Crystal  Space group  System  experiment  Method  Result
Ho<sub>2</sub>TeSe<sub>2</sub>  Immm, no. 71  temperature: 300  -  Boltzmann equation in PET-OMat, on a structure that the potential relaxed and DFT didn't  direction-averaged lattice thermal conductivity at 300 K from the phonon BTE with a machine-learning interatomic potential 2.78 W/(m K); MLIP-BTE lattice thermal conductivity κ<sub>L</sub> in the best-conducting direction at 300 K 3.42 W/(m K); smallest principal value of the MLIP-based BTE lattice thermal conductivity tensor at 300 K 1.57 W/(m K); max-to-min anisotropy ratio of the phonon thermal conductivity at 300 K from BTE calculations with a machine-learned force field 2.18; average isotopically pure lattice thermal conductivity at 300 K (BTE, machine-learning potential) 2.81 W/(m K); mode-averaged relative phonon linewidth ⟨Γ/ω⟩ (MLFF + BTE, 300 K) 3.52 %
AlTi<sub>3</sub>N<sub>2</sub> MAX phase  -  (10-12)-oriented surface  -  r²SCAN  E<sub>surf</sub> 2.1 J/m²
KLiP2O6  C2/c  -  -  r²SCAN  E<sub>form</sub> -2.5 eV atom⁻¹
Mn<sub>6</sub>RuRh  P4/mmm, no. 123  -  -  r²SCAN  mean atomic volume 14 Å³ per atom
ordered Cd<sub>0.5</sub>Zn<sub>0.5</sub>Te  I-42d, no. 122  -  -  HSE  net magnetization 0.0 Bohr magnetons per atom
NiPdTe  P4/nmm, no. 129  -  -  r²SCAN+rVV10  ρ<sub>calc</sub> 9.72 g/cc; energy relative to competing phases 89 meV per atom; energy of cohesion 4.10 eV atom⁻¹; DOS(E<sub>F</sub>) 0.71 per eV per atom
GdCu<sub>6</sub>O<sub>8</sub>Cl  Fm-3m, no. 225  -  -  Boltzmann equation in r²SCAN+U  mean relative phonon linewidth at 300 K (r2SCAN+U) 2.6 %
NaBiS2  R-3m  -  NaBiS2 (alloy, Fm-3m): band gap 1.4 eV (nanostructure, optical absorption)  r²SCAN+rVV10  calculated bandgap energy 1.8 eV
MgInGaTe<sub>4</sub>  I-4, no. 82  -  -  r²SCAN, harmonic  lowest zone-center optical phonon frequency from r2SCAN (imaginary modes shown as negative) 55 cm^-1; highest zone-centre mode frequency from r²SCAN, neglecting LO–TO splitting 249 cm^-1; minimum r2SCAN phonon frequency at cell-doubling zone-boundary points (negative if imaginary) 32 cm^-1; max. imag. phonon freq. (r2SCAN, listed as negative, 0 if none) 0 cm^-1; highest frequency in the r²SCAN phonon dispersion 262 cm^-1; r2SCAN phonon frequency averaged over all modes 127 cm^-1
SrYScTe<sub>4</sub>  P2/m, no. 10  -  -  an optimally tuned hybrid with spin-orbit coupling  calculated bandgap energy 1.2 eV
Pr2BiTe  I41/amd  -  -  r²SCAN+rVV10  ρ<sub>calc</sub> 7.61 g/cc; energy relative to competing phases -5 meV per atom; DOS(E<sub>F</sub>) 0.43 per eV per atom
HgCdSeS  I2<sub>1</sub>2<sub>1</sub>2<sub>1</sub>, no. 24  -  -  r²SCAN  shear modulus G 15 GPa; Young's modulus E 41 GPa
Ba<sub>4</sub>Bi<sub>2</sub>O  I4mm, no. 107  -  -  AMSET (on HSE06's bands)  μ<sub>e</sub> in the photodiode 106.9 cm2/V·s; μ<sub>p</sub> in the photodiode 137.5 cm2/V·s
2H-silver gallium oxide  -  -  -  r²SCAN  net magnetization 0.0 Bohr magnetons per atom
CaAl<sub>2</sub>P<sub>2</sub>  P6<sub>3</sub>/mmc, no. 194  -  -  PBEsol, with HSE06's band energies  momentum relaxation time τ<sub>m</sub> for holes 56 fs; c-axis hole mobility (tetragonal, trigonal or hexagonal crystal) 700 cm2/V·s; hole mobility along the highest-mobility axis (full matrix elements) 700 cm2/V·s; magnitude of the Seebeck coefficient at a hole concentration of 10¹⁸ cm⁻³ in that model 310 μV/K; hole density-of-states effective mass (HSE06 bands) 0.37 m₀; μ<sub>e</sub> ⊥ c (tetragonal, trigonal or hexagonal) 200 cm2/V·s
Nb<sub>4</sub>CN<sub>3</sub>  R-3m, no. 166  -  -  r²SCAN  calculated bandgap energy 0.0 eV